First-principles data

Calculations on hexagonal Ga₂TeS (P6₃mc, #186) (at p = 1 GPa) with rVV10 yield a theoretical band gap of 0.42 eV.
With rVV10, we obtain for rhombohedral Ga₃BP₄ (R3m, #160) (-1% [0001] uniaxial strain) a theoretical band gap of 0.61 eV.
With r2SCAN0, we obtain for tetragonal Al₄SnAs₂Se (I-42m, #121) a theoretical band gap of 2.26 eV.
With HSE, we obtain for orthorhombic dimolybdenum nitride (Pmmn, #59) a theoretical band gap of 0.00 eV. In experiments on Mo2N (phase not stated), the band gap is 0 eV (a metal, no gap).
With GGA-PBEsol, we obtain for monoclinic LaSi₄Ge (Cm, #8) a theoretical band gap of 0.00 eV.
With MN12-SX, we obtain for rhombohedral CuSiAsTe (R3m, #160) a theoretical band gap of 0.00 eV.
With HSE, we obtain for monoclinic Cs₅H₄F (C2/m, #12) a theoretical band gap of 3.62 eV.
With HSE, we obtain for wurtzite boron phosphide (P6₃mc, #186) ((0001)-plane biaxial strain: -3%) a theoretical band gap of 1.34 eV. Experiment gives unstrained BP (zinc blende, F-43m) a band gap of 2.0 eV.
With HSE12s, we obtain for tetragonal PdZr₂ (I4/mcm, #140) a theoretical band gap of 0.00 eV.
Calculations on trigonal MgCd₂S₂Te (P3m1, #156) (at p = 6 GPa) with evGW@r2SCAN yield a theoretical band gap of 1.41 eV.
Calculations on tetragonal Pd₃NiZn₂ (P4/mmm, #123) with HSE yield a theoretical band gap of 0.00 eV.
With HSE, we obtain for 2H delafossite copper aluminum oxide a theoretical band gap of 3.53 eV.
With DD-r2SCANH+SOC, we obtain for tetragonal Ti₄Pt₄In₂BiSb (I-4, #82) (+4.5% strain along [110], no Poisson relaxation) a theoretical band gap of 0.91 eV.
Calculations on ZnCN2 (I-42d) (-1.5% uniaxial strain along [110]) with DD-r2SCANH yield a theoretical band gap of 6.10 eV. Experimentally, unstrained ZnCN2 (I-42d) has a band gap of 4.32 eV (indirect gap).
With DFT-LDA, we obtain for triclinic Sn₃As₂Se₃S₃ (P1, #1) a theoretical band gap of 0.00 eV.
With HISS+SOC, we obtain for cubic PdNiIn₂ (Fm-3m, #225) a theoretical band gap of 0.00 eV.
With HSE, we obtain for monoclinic Ir₂Cu₂Ag (C2/m, #12) a theoretical band gap of 0.00 eV.
With M06-SX, we obtain for Cd2Zn2STe3 (Pm) a theoretical band gap of 0.91 eV.
Calculations on hexagonal HfRhP (P-62m, #189) with r²SCAN yield a theoretical band gap of 0.00 eV.
Calculations on cubic Ti₂WNi (Fm-3m, #225) (+1% [001] uniaxial strain) with LDA (VWN) yield a theoretical band gap of 0.00 eV.
Calculations on CaThBr6 (C2/m) with HSE06+D3(BJ) yield a theoretical band gap of 4.81 eV.
With GLLB-SC, we obtain for trigonal Mg₅ZnS₂Te₄ (P3m1, #156) ((0001)-plane biaxial strain: -1.2%) a theoretical band gap of 3.21 eV.
Calculations on monoclinic SrYScTe₄ (P2/m, #10) ((001)-plane biaxial strain: +0.8%) with GW (G0W0@r2SCAN) yield a theoretical band gap of 1.77 eV.
With PBEsol+D3(BJ), we obtain for In (I4/mmm) (+2% uniaxial strain along [001]) a theoretical band gap of 0.00 eV. In the lab, unstrained In (I4/mmm) shows a band gap of 0 eV (a metal, no gap).
With ωB97X, we obtain for LiLaSn2O6 (R3) a theoretical band gap of 9.03 eV.
Calculations on tetragonal RbMgSb (P4/nmm, #129) (at p = 1.5 GPa) with HSE yield a theoretical band gap of 1.68 eV.
With GGA-PBEsol, we obtain for trigonal Pd₂AuSn₂ (P-3m1, #164) a theoretical band gap of 0.00 eV.
With r²SCAN, we obtain for cubic Ba₂RuZnO₆ (Fm-3m, #225) (remark: not the ground state) a theoretical band gap of 0.00 eV.
Calculations on trigonal LaAl₂Si₂ (P-3m1, #164) ((0001)-plane biaxial strain: +3%) with HSE yield a theoretical band gap of 0.00 eV.
With r2SCAN+D4, we obtain for rhombohedral boron monoselenide (R-3m, #166) ((0001)-plane biaxial strain: +0.8%) a theoretical band gap of 2.04 eV.
With HSE, we obtain for tetragonal Zr₂Cu₂GeSiSb₂ (P-4m2, #115) (in the unit cell of Zr₂Cu₂GeSiAs₂) a theoretical band gap of 0.00 eV.
With SCAN, we obtain for trigonal silver indium sulfide (P3m1, #156) a theoretical band gap of 1.11 eV. Experiment gives AgInS2 (chalcopyrite, I-42d) a band gap of 1.9 eV (298 K, low-temperature form).